First-principles data

| Compound | Space group | Case | Method | Remark | V/N [A^3/atom] | measured |
|---|---|---|---|---|---|---|
| MoW2NbC4 | Pmm2 | - | SCAN | - | 10.6 | - |
| tetragonal InTe | - | - | r²SCAN | - | 33.3 | InTe (Fm-3m): volume = 29.22 Å³/atom (diffraction) |
| TaNbP$_2$ | Imm2 | +1.2% biaxial strain in the (010) plane | SevenNet-0 (machine-learned potential) | - | 16.3 | - |
| NaLiTe$_2$ | P6$_3$/mmc | +0.75% biaxial strain in the (0001) plane | MACE-MPA-0 (machine-learned potential) | - | 28.9 | - |
| Hf$_2$Nb$_3$N$_5$ | R$\bar{3}$m | - | PET-MAD-S 1.6 (machine-learned potential) | - | 11.2 | - |
| GaAl2 | I4/mmm | +1.6% uniaxial strain along [100] | PBEsol | doubtful: the k-mesh, or the interpolation on it, may be too coarse | 16.8 | - |
| GaAlN$_2$ | Pmn2$_1$ | - | TPSS | - | 11.1 | - |
| SrCaHf$_2$O$_6$ | Pmm2 | - | MACE-MPA-0 (machine-learned potential) | - | 14.1 | - |
| Ge2Sb2Se2Te3 | Cm | - | MACE-MPA-0 (machine-learned potential) | - | 30.3 | - |
| ScAgZr2O6 | I-42m | - | PET-OMat-S (machine-learned potential) | - | 12.8 | - |
| Sr2HfTiO6 | P4/m | - | PBEsol | - | 12.7 | - |
| LaBiAl$_2$O$_6$ | R32 | +0.75% biaxial strain in the (0001) plane | PET-OMAD-S (machine-learned potential) | - | 11.0 | - |
| CdZnO2 | P3m1 | -0.5% biaxial strain in the (0001) plane | PBEsol | - | 13.9 | - |
| Pb$_2$NbSnSe$_6$ | P4/mmm | - | MACE-MPA-0 (machine-learned potential) | - | 28.5 | - |
| Pb$_2$Zn$_2$Se$_2$TeS | P3m1 | - | optB88-vdW | - | 31.4 | - |
| BaSrHfTiO$_6$ | Pmm2 | - | vdW-DF2 | - | 14.4 | - |